{"formula": "Ga₅Al₃Sb₄As₄", "sg": "Amm2", "case": "-1.5% uniaxial strain along [100]", "xc": "DFT-PBEsol", "remark": "doubtful: the gap is so narrow that the bands may be crossed or inverted", "theoretical lowest direct bandgap [eV]": 0.126}
{"formula": "Sn₂SSe₃", "sg": "P3̄m1", "case": "on the lattice of Pt2SSe3", "xc": "r2SCAN+rVV10", "remark": "doubtful: the gap is so narrow that the bands may be crossed or inverted", "theoretical lowest direct bandgap [eV]": 0.584}
{"formula": "ZnSe", "sg": "R3m", "case": "on the lattice of ZnS", "experiment": "unstrained ZnSe (zincblende, F-43m): band gap 2.82 eV (0 K)", "xc": "HISS+SOC", "theoretical lowest direct bandgap [eV]": 3.511}
{"formula": "Si", "sg": "C2/m", "case": "+1% uniaxial strain along [100]", "experiment": "unstrained Si (Fd-3m): smallest direct gap 3.5 eV (single crystal, approximate)", "xc": "DFT (r2SCAN)", "theoretical lowest direct bandgap [eV]": 0.768}
{"formula": "In2GaP2As", "sg": "I-4m2", "case": "-1.5% biaxial strain in the (001) plane", "xc": "hybrid DFT (HSE06)", "theoretical lowest direct bandgap [eV]": 1.270}
{"formula": "CaAl₂Te₂Se₂", "sg": "Pnc2", "case": "on the lattice of SrAl2Te2Se2", "xc": "PBE0", "theoretical lowest direct bandgap [eV]": 3.500}
{"formula": "rhombohedral WS₂", "case": "at 1 GPa", "experiment": "WS2 (3R, R3m) at ambient pressure: smallest direct gap 2.06 eV (77 K, A exciton transition energy, exciton binding not added)", "xc": "mBEEF", "theoretical lowest direct bandgap [eV]": 1.899}
{"formula": "SnMgSe₂", "sg": "P6₃mc", "xc": "DD-r2SCANH", "theoretical lowest direct bandgap [eV]": 2.391}
{"formula": "BaLaAgS₃", "sg": "Cmcm", "case": "+1.5% uniaxial strain along [001]", "xc": "vdW-DF-C09", "theoretical lowest direct bandgap [eV]": 2.058}
{"formula": "Na3BiS4", "sg": "I-42m", "case": "on the lattice of Ag3BiS4", "xc": "GW (G0W0@r2SCAN)", "theoretical lowest direct bandgap [eV]": 3.272}
{"formula": "BeZn2CdSe4", "sg": "P-42m", "xc": "AM05", "theoretical lowest direct bandgap [eV]": 1.411}
{"formula": "SnSe2", "sg": "R-3m", "case": "at 1.5 GPa", "experiment": "SnSe2 (P-3m1) at ambient pressure: smallest direct gap 1.62 eV (optical measurement)", "xc": "TPSSh", "theoretical lowest direct bandgap [eV]": 0.934}
{"formula": "B₄PAsSb₂", "sg": "Amm2", "case": "-1.5% biaxial strain in the (010) plane", "xc": "B3LYP", "theoretical lowest direct bandgap [eV]": 1.836}
{"formula": "Ga₃NP₂", "sg": "Imm2", "case": "on the lattice of Al3NP2", "xc": "DFT (LDA)", "theoretical lowest direct bandgap [eV]": 0.406}
{"formula": "CaY₂SnO₆", "sg": "R3", "case": "+4.5% biaxial strain in the (10-10) plane, other dimensions held", "xc": "DFT (LDA)", "theoretical lowest direct bandgap [eV]": 3.043}
{"formula": "MgHg₃ZnTe₅", "sg": "R3m", "case": "at 3 GPa", "xc": "HISS", "theoretical lowest direct bandgap [eV]": 1.097}